Calculated properties

Within DFT-HSE06, Lu₂CSe in R-3m, No. 166 is found to have a calculated direct gap Eg^dir of 0.89 eV.

TiPtSi in F-43m, No. 216 was studied in r²SCAN+rVV10, where its magnetic moment per atom equals 0.00 Bohr magnetons per atom.

Within DFT-r2SCAN, KPbNbTcO₆ in F-43m, No. 216 is found to have a density of 6.98 g/cc and a cohesive energy Ec of 5.48 eV per atom.

Measurements on ZnCr2O4 (Fd-3m) find a density of 5.3 g/cm³ (cubic, 288 K). spinel ZnCr₂O₄ was studied in r²SCAN+U, where its density equals 5.36 g/cc and its E_compound − E_competing phases equals -76 meV/atom.

Within r²SCAN+rVV10, Si₂O₃(OH)₂·3H₂O in P1, No. 1 is found to have a density of 1.65 g/cc, an E_compound − E_competing phases of 34 meV/atom and a cohesive energy Ec of 4.54 eV per atom.

Experimentally, NaScTe2 (R-3m) has a band gap of 1.2 eV (powder, optical absorption). NaScTe₂ in R-3m, No. 166 was studied in DFT-HSE06, where its calculated energy gap equals 1.41 eV.

Within DFT-HSE06, K₄OBr₂ in I4/mmm, No. 139 is found to have a calculated direct gap Eg^dir of 2.20 eV.

Ir₂Si in Pnma, No. 62 (compare: mixture) was studied in PBEsol against the same mixture, where its formation energy with respect to competing phases (PBEsol) equals 32 meV/atom.